Computed values

Task: estimate the GGA-PBE result for a two-dimensional crystal of WTaS4 (ε_biax = +3.6% in plane) (remark: without LO-TO splitting).
Answer: highest phonon wavenumber at q = 0 (without LO–TO splitting) 382 cm-1

Q: What does PET-OMAD-S (machine-learned potential) give for In3Al2As2Sb3 [R3m] (remark: without LO-TO splitting)?
A: The highest phonon wavenumber at q = 0 (without LO–TO splitting) is 339 cm-1.

Q: What does GGA-PBE give for La2SSe2 [P-6m2] (+2.4% equibiaxial strain in (10-10), other strain components zero) (remark: without LO-TO splitting)?
A: The highest phonon wavenumber at q = 0 (without LO–TO splitting) is 285 cm-1.

Q: What does GGA-PBE give for MoNb [Pm-3m] (remark: without LO-TO splitting)?
A: The highest phonon wavenumber at q = 0 (without LO–TO splitting) is 249 cm-1.

Task: estimate the GGA-PBE result for TlScS2 [P6_3/mmc] ((10-10) plane strained biaxially by -1.2%) (remark: without LO-TO splitting).
Answer: highest phonon wavenumber at q = 0 (without LO–TO splitting) 350 cm-1

When ZnTe (zinc blende, F-43m) is measured, the highest zone-centre phonon is 177 cm⁻¹ (single crystal, 300 K, off-resonance Raman).
Q: What does GGA-PBE give for wurtzite ZnTe (remark: without LO-TO splitting)?
A: The highest phonon wavenumber at q = 0 (without LO–TO splitting) is 171 cm-1.

Q: What does SevenNet-l3i5 (machine-learned potential) give for Ni3IrSi4 [Pmc2_1] (remark: without LO-TO splitting)?
A: The highest phonon wavenumber at q = 0 (without LO–TO splitting) is 392 cm-1.

Q: What does LDA give for Ag4Zr3Ge2 [P-62m] (remark: without LO-TO splitting)?
A: The highest phonon wavenumber at q = 0 (without LO–TO splitting) is 236 cm-1.

Task: estimate the GGA-PBE result for a two-dimensional crystal of WS2 (uniaxial strain εyy = +0.8%, y in-plane and ⊥ shortest lattice vector) (remark: without LO-TO splitting).
Answer: highest phonon wavenumber at q = 0 (without LO–TO splitting) 424 cm-1

Q: What does PET-OMat-S (machine-learned potential) give for Be2Cd5S7 [R3m] (remark: without LO-TO splitting)?
A: The highest phonon wavenumber at q = 0 (without LO–TO splitting) is 613 cm-1.

Measurements on unstrained AlSb (F-43m) find a highest zone-centre phonon of 319 cm⁻¹ (infrared reststrahlen reflectivity).
Task: estimate the GGA-PBEsol result for AlSb [F-43m] (uniaxially strained by +1.5% along [001]) (remark: without LO-TO splitting).
Answer: highest phonon wavenumber at q = 0 (without LO–TO splitting) 310 cm-1

Task: estimate the LDA result for PbFCl [F-43m] (same cell size and shape as BaFCl) (remark: without LO-TO splitting).
Answer: highest phonon wavenumber at q = 0 (without LO–TO splitting) 159 cm-1

Q: What does r²SCAN give for Pt2P [Fm-3m] (remark: without LO-TO splitting)?
A: The highest phonon wavenumber at q = 0 (without LO–TO splitting) is 232 cm-1.

Q: What does PET-MAD-S 1.6+D3(BJ) (machine-learned potential) give for D019 GaTi3 [P6_3/mmc] (uniaxially strained by -1.5% along [11-20]) (remark: without LO-TO splitting)?
A: The highest phonon wavenumber at q = 0 (without LO–TO splitting) is 298 cm-1.

Q: What does GGA-PBE give for SnBaF6 [R-3] (remark: without LO-TO splitting)?
A: The highest phonon wavenumber at q = 0 (without LO–TO splitting) is 558 cm-1.

Q: What does PET-OMAD-S (machine-learned potential) give for Ga2NP [P3m1] (same cell size and shape as Al2NP) (remark: without LO-TO splitting)?
A: The highest phonon wavenumber at q = 0 (without LO–TO splitting) is 572 cm-1.

Task: estimate the r²SCAN result for Ga5InAs6 [P3m1] (uniaxially strained by -2% along [0001]) (remark: without LO-TO splitting).
Answer: highest phonon wavenumber at q = 0 (without LO–TO splitting) 286 cm-1

Q: What does PET-OMat-S (machine-learned potential) give for CaNaAsO4 [Pnma] (remark: without LO-TO splitting)?
A: The highest phonon wavenumber at q = 0 (without LO–TO splitting) is 840 cm-1.

Q: What does PET-MAD-S 1.6 (machine-learned potential) give for In4BP3Sb2 [R3m] (remark: without LO-TO splitting)?
A: The highest phonon wavenumber at q = 0 (without LO–TO splitting) is 563 cm-1.

Task: estimate the GGA-PBE result for ordered Cd0.5Zn0.5Se [P-4m2] (remark: without LO-TO splitting).
Answer: highest phonon wavenumber at q = 0 (without LO–TO splitting) 185 cm-1

Task: estimate the MACE-MPA-0 (machine-learned potential) result for TaLi5Se5 [C2/m] (remark: without LO-TO splitting).
Answer: highest phonon wavenumber at q = 0 (without LO–TO splitting) 352 cm-1

Q: What does PET-OMat-S (machine-learned potential) give for InPGe [P6_3/mmc] (remark: doubtful: it relaxed to a cell whose proportions differ from the given one's by over 8%; without LO-TO splitting)?
A: The highest phonon wavenumber at q = 0 (without LO–TO splitting) is 221 cm-1.

Task: estimate the SevenNet-0 (machine-learned potential) result for Lu2GeSiO7 [Pm] (remark: without LO-TO splitting).
Answer: highest phonon wavenumber at q = 0 (without LO–TO splitting) 964 cm-1

When unstrained ZnS (F-43m) is measured, the highest zone-centre phonon is 277 cm⁻¹ (Raman scattering at room temperature).
Q: What does GGA-PBE give for hexagonal ZnS ((0001) plane strained biaxially by +1%) (remark: without LO-TO splitting)?
A: The highest phonon wavenumber at q = 0 (without LO–TO splitting) is 319 cm-1.